Computed values

rubidium copper trichloride (RbCuCl3) [I4/mmm], (100) face, film thickness 13.6 Å
functional: DFT (PBEsol)
electron affinity: 6.02 eV

Nb2Zn3Ga [R-3m], Zr substituting for Nb, 1 in 8
functional: r2SCAN+SOC
density of states within about 0.4 eV of the Fermi level: 0.437 states/eV per atom

RbWCl6 [R-3m], (11-20) surface, 14.2 Å film
functional: MS-PBEl
work function: 5.10 eV

LaRu2Si2N [I4/mmm], silicon-site germanium, 10% Ge doping
functional: HISS
density of states within about 0.4 eV of the Fermi level: 0.151 states/eV per atom

TaNb2Mo5 [I4/mmm], (100) surface, 4.5 Å film
functional: DFT (r2SCAN)
mean distance to the nearest neighbour: 2.593 Å
distance between the film's outermost nuclei: 2.347 Å
shortest distance between two atoms: 2.519 Å

SnSCNF [Pnma]
functional: rVV10
lattice constant a: 7.801 Å
lattice constant b: 4.323 Å
lattice constant c: 11.67 Å
experiment: a = 7.594, b = 4.303, c = 11.946 Å (single crystal, 100 K, single-crystal X-ray diffraction, on the paper's own axes)

V2Pt3Se5Te5 [P1], neutral missing platinum atom (site 1 of 3), pure-element reservoirs, 30-atom supercell
functional: HSE06+D3(BJ)
remark: doubtful: it includes the strain energy of another functional's geometry
formation energy: 2.66 eV

ordered Ga0.125Al0.875As [Amm2], neutral arsenic-on-aluminum antisite (site 1 of 4), supercell size: 64 atoms
functional: DD-r2SCANH
theoretical gap between filled and empty levels: 1.137 eV

Ca2H3Br [P-3m1], neutral missing calcium atom, supercell size: 54 atoms
functional: PBEsol+D3(BJ)
remark: doubtful: the cell, or its vacuum, may be too small for this result
theoretical widest gap near the Fermi level: 2.692 eV
theoretical gap between filled and empty levels: 2.692 eV

In3Al5PAs7 [Pm], neutral interstitial phosphorus, pure-element reservoirs, 32-atom supercell
functional: DFT (LDA)
remark: doubtful: it includes the strain energy of another functional's geometry
formation energy: 2.69 eV

Ni3Ge2 [P2/c], germanium-site arsenic (6-fold site), 1 of 12 replaced
functional: DFT (r2SCAN)
lattice constant a: 3.772 Å
lattice constant b: 6.711 Å
lattice constant c: 4.958 Å
mean distance from the doped site to its 6 nearest neighbours: 2.358 Å
change in volume per atom: 0.295 %

MnSbTe [P2_1/c]
functional: DFT (PBEsol)
density of states within about 0.4 eV of the Fermi level: 0.651 states/eV per atom
spin polarisation near the Fermi level: -56.53 %
largest spin moment on one atom: 1.633 μB

CaOBr, Te substituting for Br in a sheet, 1 in 8
functional: hybrid DFT (HSE06)
substitution energy: 2.98 eV

BaIr(11-20) [R-3m], film thickness 4.4 Å
functional: PET-OMat-S (machine-learned potential)
surface energy: 0.63 J/m²

Zr2RuZn(110) [P4/mmm], film thickness 6.9 Å
functional: DFT (r2SCAN)
theoretical band gap: 0.00 eV

TaPd2 [Immm], tantalum-site hafnium, 1 of 9 replaced
functional: optB88-vdW
density of states within about 0.4 eV of the Fermi level: 0.589 states/eV per atom

cubic magnesium germanide, magnesium-site gallium, 1 of 32 replaced
functional: DFT (r2SCAN)
lattice constant a: 6.359 Å
mean distance from the doped site to its 4 nearest neighbours: 2.709 Å
change in volume per atom: -0.355 %

BaNbRhO6(11-20) [P312], film thickness 10.5 Å
functional: DFT (r2SCAN)
electron affinity: 5.57 eV

Ca4LaSe5, film with its surfaces parallel to the (001) planes, ≈15-Å-thick layer, film plane {100} in the underlying cubic frame, outermost Ca exchanged for Zn
functional: HSEsol+SOC
density of states within about 0.2 eV of the Fermi level: 0.117 states/eV per atom

Ba2Au3Cu [Fmmm], neutral Ba vacancy (next to 10 Au and 2 Cu), 36-atom cell, from the pure elements
functional: PET-OMAD-S (machine-learned potential)
formation energy: 3.15 eV

TaNb5AsP5 [P1], arsenic-site selenium, 1 of 4 replaced
functional: r2SCAN+SOC
remark: doubtful: it includes the strain energy of another functional's geometry
substitution energy: -0.20 eV

CdSbI [P21/m], sheet, 2 layers
functional: rVV10
ionization potential: 5.16 eV

La7YCo3 [P3], neutral Co vacancy, 33-atom cell, from the pure elements
functional: mBEEF
remark: doubtful: it includes the strain energy of another functional's geometry
formation energy: 0.02 eV

CrAg3S4 [I-42m], neutral missing sulfur atom, supercell size: 32 atoms
functional: DFT (PBEsol)
density of states within about 0.4 eV of the Fermi level: 0.349 states/eV per atom
spin polarisation near the Fermi level: 76.17 %
net spin moment of the cell: 4 μB
largest spin moment on one atom: 1.198 μB

PdCu4Sb [F-43m]
functional: rev-vdW-DF2
density of states within about 0.4 eV of the Fermi level: 0.416 states/eV per atom

Y2Ge3N4O3(100) [P-42_1m], film thickness 11.7 Å
functional: hybrid DFT (HSE06)
theoretical smallest direct gap: 3.340 eV

Pd2AuBi4 [R-3m], neutral palladium-on-gold antisite, supercell size: 28 atoms
functional: rev-vdW-DF2
density of states within about 0.4 eV of the Fermi level: 0.456 states/eV per atom

ordered In0.5Ga0.5Sb [P3m1]
functional: DFT (r2SCAN)
volume: 32.0 Å³ per atom

In5As3S3 [Pm], sulfur-site nitrogen (2-fold site), 1 of 9 replaced
functional: PBEsol+D3(BJ)
net spin moment of the cell: 1 μB
largest spin moment on one atom: 0.959 μB

HfPt3S3Se5 [Cm], neutral missing sulfur atom (site 3 of 3), pure-element reservoirs, 24-atom supercell
functional: rVV10
remark: doubtful: it relaxed to a cell whose proportions differ from the given one's by over 8%
formation energy: 1.88 eV

Ta5Mo4 [I4/mmm], (110) surface, 6.8 Å film
functional: EAM (force field)
surface energy: 2.15 J/m²

RbKLi2Se2 [P4mm], neutral missing potassium atom, pure-element reservoirs, 48-atom supercell
functional: PET-OMAD-S (machine-learned potential)
formation energy: 1.76 eV